[PET-OMat-S (machine-learned potential)] PuOs2Sn2 intermetallic (space group I4/mmm): softest optical mode frequency at q = 0 (negative if unstable) = -31.56 cm-1
[AM05] YPd2Sn2 (space group P4/nmm): DOS near E_F (about ±0.2 eV) = 0.522 states/eV per atom
[optB88-vdW] MoSeTe (space group C2/m): DOS near E_F (about ±0.2 eV) = 0.423 states/eV per atom
[DFT-r2SCAN] Rb3AlF6 (rubidium aluminum fluoride) (space group I4/mmm) (remark: doubtful): hole eff. mass (directional harmonic avg.) = 6.512 m_0
[DFT-r2SCAN] Cu2Ni2TeO6 (space group C2/m): net magnetic moment μ = 0.4 Bohr magnetons per atom
[LAK] KGdRu2O6 (potassium gadolinium ruthenium oxide) (space group P4/mmm), with the lattice vectors of KLaRu2O6 (remark: doubtful: the cells may be in different spin or electronic states, so their differences needn't come from the stated change): DOS near E_F (about ±0.2 eV) = 0.308 states/eV per atom
[DFT-PBEsol] La2CoPt3Ge4 (space group P-4m2), spins alternating (001) planes: cell parameter a = 4.283 Å, c-axis lattice parameter = 10.12 Å, density ρ = 10.84 g/cc, ⟨d_NN⟩ = 2.646 Å
[MACE-MPA-0 (machine-learned potential)] AgGaS2 (silver gallium sulfide) (space group P3m1): average volume per atom = 20 Å³ per atom; vs experiment: AgGaS2 (I-42d): volume 21.30 Å³/atom (diffraction)